CaRu2O6 (P-31m), (11-20) surface, 10.4 Å film
functional: r²SCAN
calculated smallest valence-to-conduction band gap at the same k-point: 0.285 eV

orthorhombic Ga2Ni2Ca (Fmmm)
functional: GGA-PBEsol
average volume per atom: 16.2 Å3/atom

Zr8ZnCd3O2 (P1)
functional: HSE12s
average volume per atom: 19.0 Å3/atom

orthorhombic AgKF3 (Pnma)
functional: r²SCAN
cell parameter a: 6.158 Å
b lattice parameter: 8.536 Å
c lattice constant: 6.029 Å
ρ: 4.275 g/cm3
average nearest-neighbour interatomic distance: 2.246 Å
minimum atomic pair distance r_min: 2.114 Å
expt.: a = 6.27, b = 8.3, c = 6.186 Å (powder, X-ray diffraction, on the paper's own axes)